DFT-r2SCAN run on Cd4ZnSTe4 [R3m, #160], biaxially strained by -1.5% in the (11-20) plane finished: atomic volume = 31.3 Å3/atom
BEEF-vdW run on Zn3S2Se [P6_3mc, #186] finished: atomic volume = 21.7 Å3/atom
TPSS run on VZn3 [P63/mmc] finished: atomic volume = 13.5 Å3/atom; vs experimental value: VZn3 (Pm-3m): volume = 14.24 Å³/atom (diffraction)
PET-MAD-S 1.6 (machine-learned potential) run on YZrSn2 [Pm] finished: atomic volume = 25.2 Å3/atom
DFT (LDA) run on InGaAlSb3 [Cc] finished: atomic volume = 29.8 Å3/atom
DFT-r2SCAN run on BaC2 [C2/c] (remark: doubtful: the cell isn't fully relaxed) finished: atomic volume = 23.5 Å3/atom
OFR2 run on Ca2LaTaO6 [R-3], at 10 GPa finished: atomic volume = 13.4 Å3/atom
SevenNet-l3i5 (machine-learned potential) run on NiAsSe [Pmn2_1, #31] finished: atomic volume = 17.4 Å3/atom; vs experimental value: NiAsSe (P213): volume = 16.66 Å³/atom (diffraction)